Computed values

TPSS run on Fe3Au3O8 (space group #155), -3% (0001) biaxial strain finished: density of states within about 0.4 eV of the Fermi level = 0.488 states/eV per atom, spin polarisation near the Fermi level = -55.32 %, largest spin moment on one atom = 2.416 μB
WC run on Hf2TiTaO8 (space group #3) (remark: doubtful) finished: density of states within about 0.4 eV of the Fermi level = 0.305 states/eV per atom, spin polarisation near the Fermi level = 76.16 %
GGA-PBE run on CsTe2O6 (space group #227) finished: density of states within about 0.4 eV of the Fermi level = 0.072 states/eV per atom
GGA-PBEsol run on Pb4FeRuTa2O12 (space group I4/mmm), -2% uniaxial strain along [100] finished: density of states within about 0.4 eV of the Fermi level = 0.181 states/eV per atom, spin polarisation near the Fermi level = -61.34 %, largest spin moment on one atom = 3.486 μB, energy relative to the unstrained cell = 3.132 meV/atom, uniaxial stress, positive in tension = -4.013 GPa
SCAN run on CoPtSi4 (space group R-3m) finished: density of states within about 0.4 eV of the Fermi level = 0.211 states/eV per atom
GGA-PBEsol run on CuAl2-type CrSb2, ferromagnetic finished: density of states within about 0.4 eV of the Fermi level = 0.674 states/eV per atom, spin polarisation near the Fermi level = 18.96 %, largest spin moment on one atom = 1.983 μB; vs measured: CrSb2 (marcasite, Pnnm): ordered moment 1.94 μB (for Cr, neutron diffraction)
GGA-PBEsol run on Cr3Se4 (space group C2/m), no spin finished: density of states within about 0.4 eV of the Fermi level = 0.925 states/eV per atom, energy relative to the ferromagnetic start = 158.6 meV per Cr atom
GGA-PBEsol run on Ga5AlP3Sb3 (space group R3) finished: density of states within about 0.4 eV of the Fermi level = 0.079 states/eV per atom
GGA-PBE run on MoC (space group P3m1) (remark: doubtful: the average over energy may be far from the value at the Fermi level itself, and can even change the other way) finished: density of states within about 0.4 eV of the Fermi level = 0.433 states/eV per atom
r²SCAN run on ZrFe6Si6 (space group #191) (remark: not the ground state) finished: density of states within about 0.4 eV of the Fermi level = 0.522 states/eV per atom, spin polarisation near the Fermi level = -8.10 %, largest spin moment on one atom = 2.173 μB
r²SCAN+rVV10 run on In2B4N5As (space group Cm) (remark: doubtful) finished: density of states within about 0.4 eV of the Fermi level = 0.103 states/eV per atom
SCAN run on CoNi3Si2 (space group #26), [100]–[010] shear strain: +4.5% finished: density of states within about 0.4 eV of the Fermi level = 0.489 states/eV per atom
GGA-PBEsol run on MnCuZnAl (space group #99), [100]–[001] shear strain: +2.25% finished: density of states within about 0.4 eV of the Fermi level = 0.458 states/eV per atom, spin polarisation near the Fermi level = -21.07 %, largest spin moment on one atom = 2.734 μB
GGA-PBEsol run on Sn5Cu3O8 (space group #99), -0.75% (001) biaxial strain finished: density of states within about 0.4 eV of the Fermi level = 0.282 states/eV per atom
GGA-PBEsol run on Re3MoO12 (space group #123), lattice fixed to that of W3MoO12 (remark: doubtful) finished: density of states within about 0.4 eV of the Fermi level = 0.211 states/eV per atom
GFN1-xTB (tight binding) run on NbSi6C7 (space group R3m), -1% biaxial strain in the (0001) plane finished: density of states within about 0.4 eV of the Fermi level = 0.231 states/eV per atom